crystal, symmetry, system, theory, remark, result, experiment
trigonal LiNbO₃, -, -2% uniaxial strain along [1-100], r2SCAN, doubtful, conduction-band effective mass 1.41 m_e, -
Ag3Zn3Ge2, Pmm2, -, r2SCAN, -, volume 16.5 A^3/atom, -
Mo₂W₅, Fmmm, -, EAM (force field), -, compression modulus 300 GPa, -
BaCoF₆Na, Cc, -, PBE+U, -, magnetic moment 0.44 μB per atom, -
Hf₂O₈TaW, Cmmm, "-3% biaxial strain in the (001) plane, other dimensions held", LDA, -, calculated band gap 0.00 eV, -
AlAsNSb, P3m1, on the lattice of InAlNSb, LDA, -, "near-Fermi-level density of states (DOS, window half-width ≈ 0.2 eV) 0.334 states/eV per atom", -
Ga₄InP₅, I4̄m2, -, LAK, -, calculated band gap 2.09 eV, -
Fe6GaSn, P-6m2, spins alternating (0001) planes, LDA, doubtful: it includes the strain energy of another functional's geometry, ΔE relative to the FM-initialized calculation 138.6 meV per Fe atom, -
AlIn₂N₃, P3̄m1, at 8 GPa, PBE, doubtful, hole conductivity effective mass (directional harmonic mean) 0.688 m_e, -
MoSe₂, -, nanosheet, PBE, without LO-TO splitting, highest optical phonon frequency at Γ 344 cm⁻¹, -
Ba₂Cl₄I₂Mg, I4/mmm, at 1.5 GPa, PBEsol, -, relative volume variation -5.808 %, -
C₂Cs₂Pt, P3̄m1, -, PBE, -, volume 29.9 A^3/atom, volume 28.71 Å³/atom (diffraction)